Compound & Space group & System & Theory & Remark & Result & experiment \\
\hline
Al$_{20}$V$_{2}$La & Fd$\bar{3}$m & - & rVV10 & - & E$_{f}$ -0.21 eV atom⁻¹ & - \\
rock salt zirconium nitride & Fm$\bar{3}$m & - & HSEsol & - & bulk elastic modulus 289 GPa & bulk modulus = 248 GPa \\
rock-salt MgS & Fm-3m & - & HSE06 & without LO-TO splitting & highest optical phonon frequency at Γ 233 cm^-1 & highest zone-centre phonon = 240 cm⁻¹ (infrared spectroscopy) \\
α-bismuth triborate & - & - & revPBE & it relaxed far from the starting structure & atomic volume 13.0 Å3/atom & volume = 11.13 Å³/atom (diffraction) \\
benitoite-type TiBaSi$_{3}$O$_{9}$ & - & - & PBE0 & - & computed energy band gap 5.86 eV & - \\
CdI2-type TiCl2 & P-3m1 & - & HSE06 & - & spin moment at the Ti site 1.53 μ_B & - \\
cubic BaTiO3 & Pm-3m & - & MS2 & - & bulk elastic modulus 179 GPa & bulk modulus = 200 GPa (cubic perovskite) \\
Nb$_{2}$CuTl$_{3}$Se$_{12}$ & P2$_{1}$/c & - & B3LYP & it relaxed far from the starting structure & E$_{f}$ -0.56 eV atom⁻¹ & - \\
CuLa$_{3}$O$_{2}$S$_{3}$ & Pnma & r2SCAN-optimized structure & an optimally tuned hybrid with spin-orbit coupling & - & computed direct gap E$_{g}$^dir 2.22 eV & - \\
zinc blende aluminum phosphide & - & r2SCAN-optimized structure & HSE06 & on the structure from r²SCAN & high-frequency dielectric constant 7.22 & electronic permittivity = 7.54 \\
antifluorite Rb2S & Fm-3m & - & PBE+D3 & - & E$_{f}$ -1.08 eV atom⁻¹ & formation enthalpy = -1.2 eV/atom (298 K) \\
CaTiSiO5 & C2/c & - & optB88-vdW & - & C33 243 GPa; C44 49.9 GPa; C66 64.0 GPa & - \\